With r2SCANh, we obtain for LuBiO3 (P4/nmm) an atomic volume of 15.5 Å³ per atom.
With HSEsol, we obtain for K5 Na1 S3 (Imm2) a net magnetization of 0.00 μB/atom.
With an independent-particle absorption spectrum (r2SCAN, shifted to HSE06's gap), we obtain for Ba2 Cd1 O2 S1 (R3m) (gap: HSE06, wavelength: 589, thickness: 500) a calculated blueshift of the optical absorption onset from the electronic band gap of 0.07 eV, a polarization-dependent absorption edge shift of 0.14 eV, an optical absorption coefficient α at 589 nm of 0.00 per μm, a theoretical maximum solar cell efficiency for a film 500 nm thick of 2.8 % and an Abbe value of 17.1.
Calculations on Gd1 K1 S2 (R3̄m) with PBE yield a calculated band gap of 1.96 eV. Experimentally, Gd1 K1 S2 (R-3m) has a band gap of 3.76 eV (doped, band edge in photoluminescence excitation).